Computed values

RPBE run on ZrW2O8 (P2_13) finished: ΔEf = -2.4 eV per atom
revTPSS run on NaInSe2 (R-3m) finished: ΔEf = -0.9 eV per atom
HSE06, corrected for spin-orbit coupling run on rock-salt HfN finished: ΔEf = -1.8 eV per atom [lab value: formation enthalpy = -88.24 kcal/mol, or -1.913 eV/atom (cubic)]
DFT (PBE) run on pyrochlore Sn2Ta2O7 finished: ΔEf = -2.2 eV per atom
OFR2 run on orthorhombic α-CuSCN finished: ΔEf = 0.2 eV per atom
rVV10 run on cubic perovskite BaTiO3 finished: ΔEf = -3.3 eV per atom [lab value: BaTiO3 (P4mm): formation enthalpy = -1660 kJ/mol (298 K, Barin's thermochemical tables)]
vdW-DF-cx run on CsCl-type LaAg (Pm-3m) finished: ΔEf = -0.2 eV per atom
RPBE run on Hg3Se2Br2 (C2/m) (remark: it relaxed far from the starting structure) finished: ΔEf = -0.3 eV per atom
RPA run on L12 CrPt3 (Pm-3m), on the r2SCAN structure finished: ΔEf = -0.3 eV per atom
DFT-LDA run on Nb5Ga3 (I4/mcm) finished: ΔEf = -0.4 eV per atom [lab value: formation enthalpy = -212 kJ/mol (powder, high-temperature direct synthesis calorimetry)]
LAK run on L12 ZrRh3 finished: ΔEf = -0.7 eV per atom
PBE0 run on SiI4 (Pa-3) finished: ΔEf = -0.5 eV per atom [lab value: formation enthalpy = -45.3 kcal/mol (298 K)]
HSE06 hybrid DFT run on Ga4SnS7 (Pc) finished: ΔEf = -0.7 eV per atom
vdW-DF2 run on GdAl2 (Fd-3m) finished: ΔEf = -0.5 eV per atom
vdW-DF3-opt2 run on gamma-Ag2WO4 (Fd-3m) finished: ΔEf = -1.3 eV per atom [lab value: Ag2WO4 (phase not stated): formation enthalpy = -221.2 kcal/mol (298 K)]
HSE06 hybrid DFT run on Ru2TiSi (Fm-3m) finished: ΔEf = -1.2 eV per atom
HSEsol run on C15 NbCr2 (Fd-3m) finished: ΔEf = 0.6 eV per atom [lab value: formation enthalpy = -20.9 kJ/mol (cubic, 298 K)]
revPBE+D3 run on Ba2GdNbO6 (I4/m) finished: ΔEf = -3.1 eV per atom
HSEsol run on KOH (P2_1/c) finished: ΔEf = -1.4 eV per atom [lab value: KOH (P21/m): formation enthalpy = -425.85 kJ/mol (298 K)]
DFT (PBE) run on jeppeite (K2Ti6O13) finished: ΔEf = -2.9 eV per atom
vdW-DF-cx run on ThOS (P4/nmm) finished: ΔEf = -3.2 eV per atom
vdW-DF-cx run on zircon-type YCrO4 finished: ΔEf = -2.7 eV per atom
OFR2 run on defect chalcopyrite HgGa2Se4 (I-4) finished: ΔEf = -0.5 eV per atom
r2SCAN0 run on Rb4Ge(P2S6)2 (C2/c) finished: ΔEf = -0.8 eV per atom